Calculated properties

Within LDA, NbMoWPt$_2$Si$_6$ (space group Cm, No. 8) (remark: doubtful: it includes the strain energy of another functional's geometry) is found to have a formation energy of -0.37 eV per atom.
Within rVV10, a 2D sheet of 16H polytype of cadmium(II) iodide (space group P6$_3$mc, No. 186) (3-layer slab) is found to have a cleavage energy of 0.28 J m⁻².
Yttrium incorporated on the barium sublattice in RuLaBa2O6 (space group P-1) (1 of 6 replaced) was studied in HSE06 (remark: not the ground state; doubtful), where its computed largest energy gap near the Fermi level equals 0.708 eV.
Within rMS-RPBEl, the (100) facet of AgHg$_2$AlSe$_4$ (space group I$\bar{4}$2m, No. 121) (slab thickness = 15.0 Å) is found to have a conduction band minimum below the vacuum level of 4.94 eV.
Within PBEsol, γ-copper iodide is found to have a V/N of 26.2 Å³/atom. In the lab, CuI (F-43m) shows a volume of 29.08 Å³/atom (diffraction).
Sb replacing Se (SbSe) in BaYAgS$_2$Se (space group Cmcm, No. 63) (1 of 6 replaced) was studied in HSE06 (remark: doubtful: it includes the strain energy of another functional's geometry), where its ΔE$_{sub}$ equals 3.25 eV.
A neutral Mn-on-Si antisite defect (MnSi) in MnPd$_5$Si (space group P4/mmm, No. 123) (supercell of 28 atoms) was studied in r2SCAN, where its average outward displacement of the defect's nearest neighbors equals 0.071 Å and its maximum displacement of a host atom from its unrelaxed position equals 0.071 Å.
Within vdW-DF, Ir$_2$PdSn$_4$ (space group R$\bar{3}$m, No. 166) is found to have a computed VBM–CBM gap of 0.00 eV.
Within EAM (force field), Ti$_2$NiPd (space group Cmmm, No. 65) (remark: doubtful: it relaxed to a cell whose proportions differ from the given one's by over 8%) is found to have a single-crystal elastic constant C44 of 81.28 GPa, a Poisson's ratio (Hill) of 0.386, a v$_L$ (polycrystal) of 4.922 km s⁻¹, a S-wave velocity of the polycrystalline material of 2.124 km s⁻¹ and an elastic Debye temperature θ$_D$ of 286.9 K.
The (100) facet of CaLa$_2$As$_2$ (space group P4/mbm, No. 127) (slab thickness = 4.0 Å) was studied in HSE06 (remark: doubtful: it includes the strain energy of another functional's geometry), where its surface formation energy equals 1.24 J m⁻².
Within PBEsol, In replacing Tl (InTl) in PdAgTl$_2$Cl$_6$ (space group I4/m, No. 87) (1 of 6 replaced) is found to have a ΔE$_{sub}$ of 0.47 eV.
Mg4La2PtPd (space group Amm2) was studied in PBEsol, where its density of states within about 0.4 eV of the Fermi energy equals 0.575 states/eV per atom.
Within HSEsol, SrPuO$_4$ (space group R$\bar{3}$m, No. 166) is found to have a maximum spin magnetic moment on a single atom of 2.425 μ_B.
A neutral La-on-Al antisite in LaCuAlSi2 (space group I-4m2) (25-atom cell) was studied in HSE06, where its density of states within about 0.4 eV of the Fermi energy equals 0.307 states/eV per atom.
Ta$_8$Zn (space group I4/mmm, No. 139) was studied in PET-OMat-S (machine-learned potential), where its lowest zone-centre optic mode frequency (negative when imaginary) equals 67.16 cm^-1.
The (100) facet of Sc$_2$AlSi$_2$ (space group P4/mbm, No. 127) (slab thickness = 19.6 Å) was studied in HSE06 (remark: doubtful: it includes the strain energy of another functional's geometry), where its surface formation energy equals 1.54 J m⁻².
Nb$_5$Au (space group Cmmm, No. 65) was studied in LDA, where its computed VBM–CBM gap equals 0.00 eV.
The (100) facet of Zr$_2$PtNi$_2$ (space group P4/mbm, No. 127) (slab thickness = 6.9 Å) was studied in HSE06, where its density of states within about 0.2 eV of the Fermi energy equals 0.516 states/eV per atom.
Mg replacing Sc (MgSc) (8-fold site) in Sc$_4$IrPt$_2$Zn (space group R$\bar{3}$m, No. 166) (1 of 16 replaced) was studied in PBEsol, where its ΔE$_{sub}$ equals 0.55 eV.
Within PBEsol, Ge replacing P (GeP) in Zn$_3$PBrI$_2$ (space group Pm, No. 6) (1 of 4 replaced) is found to have a computed largest energy gap near the Fermi level of 0.887 eV and a computed energy separation between the highest filled and lowest empty states of 0.000 eV.
A neutral B vacancy in BaPd4B (space group Pnma) (24-atom cell) was studied in PBEsol, where its density of states within about 0.4 eV of the Fermi energy equals 0.372 states/eV per atom.
Within PBEsol, a neutral In-on-Au antisite in Na3AuIn2 (space group Fd-3m) (24-atom cell) is found to have a density of states within about 0.4 eV of the Fermi energy of 0.348 states/eV per atom.
Within HISS, Ti substituting for V in Ca3V2O8 (space group C2/m) (1 in 8) (remark: doubtful) is found to have a computed largest energy gap near the Fermi level of 3.275 eV. Experimentally, undoped Ca3V2O8 (R3c) has an optical gap of 3.5 eV (fundamental absorption boundary, optical absorption).
Y replacing In (YIn) in indium(III) nitride (1 of 24 replaced) was studied in r2SCAN, where its a-axis lattice constant equals 3.558 Å, its c-axis length equals 5.722 Å, its average bond length at the dopant site (4 nearest neighbors) equals 2.240 Å and its per-atom volume change ΔV/V$_0$ equals 0.630 %.
Within vdW-DF-cx, a neutral Si-on-Ge antisite defect (SiGe) in Ti$_3$TaGe$_2$Si$_6$ (space group C222, No. 21) (supercell of 24 atoms) is found to have a density of states within about 0.4 eV of the Fermi energy of 0.291 states/eV per atom.
Within PBEsol+D3, the (11$\bar{2}$0) facet of GaAlPAs (space group P3m1, No. 156) (slab thickness = 5.9 Å) is found to have an ionization energy of 5.55 eV.
Pb replacing Ba (PbBa) in BaOsF$_6$ (space group R$\bar{3}$m, No. 166) (1 of 4 replaced) was studied in HSE12 (remark: doubtful), where its computed largest energy gap near the Fermi level equals 2.821 eV.
Within MACE-MPA-0 (machine-learned potential), AcBr$_2$I (space group Cmcm, No. 63) is found to have a V/N of 35.4 Å³/atom.
Within PBEsol, the (010) facet of CaAuIn$_2$ (space group Cmcm, No. 63) (slab thickness = 10.8 Å) (remark: doubtful) is found to have a density of states within about 0.2 eV of the Fermi energy of 0.363 states/eV per atom.
Within PET-OMat-S (machine-learned potential), NaCu$_4$Se$_3$S (space group P3m1, No. 156) (remark: doubtful: the cell and its end members may not have kept one structure) is found to have an energy of mixing ΔE$_{mix}$ (reference states: NaCu$_4$S$_4$ and NaCu$_4$Se$_4$, both in space group P$\bar{3}$m1) of 26.93 meV/atom.
Within HSE06, the (001) facet of InRhO$_3$ perovskite (slab thickness = 10.5 Å) is found to have a computed VBM–CBM gap of 2.02 eV.
Within LDA, Bi substituting for Ru in B2 VRu (space group Pm-3m) (1 in 16) is found to have a density of states within about 0.4 eV of the Fermi energy of 1.530 states/eV per atom.